[DFT-PBEsol] 2H delafossite CuAlO2, +1% biaxial strain in the (11-20) plane: calculated smallest direct gap = 2.469 eV
[HSE06+D3(BJ)] AgGeSeS2 (C2/m, monoclinic), -1.5% biaxial strain in the (001) plane: calculated band gap = 0.00 eV
[hybrid DFT (HSE06)] MgHf2Au3 (P4/mmm, tetragonal), at 5 GPa: volume = 18.2 Å³ per atom
[M06-SX] Al5P2As3 (C2, monoclinic): calculated smallest direct gap = 2.590 eV
[PET-OMat-S (machine-learned potential)] NiPd2Cu3P6 (R-3): shear modulus (Hill average) = 26.41 GPa, Young's modulus (Hill average) = 73.86 GPa, highest zone-centre vibration of the computed cell = 320.4 cm⁻¹, energy of mixing from NiCuP2 and PdCuP2 in the P-3m1 structure = 16.76 meV/atom, Poisson's ratio (Hill average) = 0.399, longitudinal speed of sound in a polycrystal = 5.055 km/s
[rVV10] Mo2O2I7Br (P1): lowest optical phonon at the zone centre (negative if imaginary) = 42.00 cm⁻¹
[DFT-PBEsol] defect chalcopyrite CdIn2Te4 (remark: without LO-TO splitting): top optical phonon = 173 cm⁻¹ [observed: CdIn2Te4 (I-42m): highest zone-centre phonon 169 cm⁻¹ (infrared reflectivity)]
[optPBE-vdW] ScZrRuCo (P4mm, tetragonal), -1.2% biaxial strain in the (100) plane: volume = 16.2 Å³ per atom
[DFT (r2SCAN)] CaLuZn (I4mm): resistivity times mean free path, ρλ (in the basal plane) = 19.11 10⁻¹⁶ Ω m², resistivity times mean free path, ρλ (along c) = 16.46 10⁻¹⁶ Ω m²
[DFT (LDA)] LaInTe2 (Amm2, orthorhombic) (remark: doubtful: the gap is so narrow that the bands may be crossed or inverted): calculated band gap = 0.05 eV
[DFT (r2SCAN)] Nb5VC6 (P-3m1, trigonal): volume = 10.9 Å³ per atom
[DFT (r2SCAN)] half-Heusler TaIrGe, +2% biaxial strain in the (110) plane: lowest optical phonon at the zone centre (negative if imaginary) = 168.5 cm⁻¹, mean electronic relative permittivity = 16.81, long-wavelength refractive index (mean over directions) = 4.100